First-principles data

PBEsol run on Nb (niobium), at a pressure of 6 GPa finished: average volume per atom = 17.0 Å3/atom [expt.: Nb (Im-3m) at ambient pressure: volume 17.98 Å³/atom (diffraction)]
AM05 run on CaMg₂Sb₂ (#12) finished: average volume per atom = 28.2 Å3/atom [expt.: CaMg2Sb2 (P-3m1): volume 28.51 Å³/atom (diffraction)]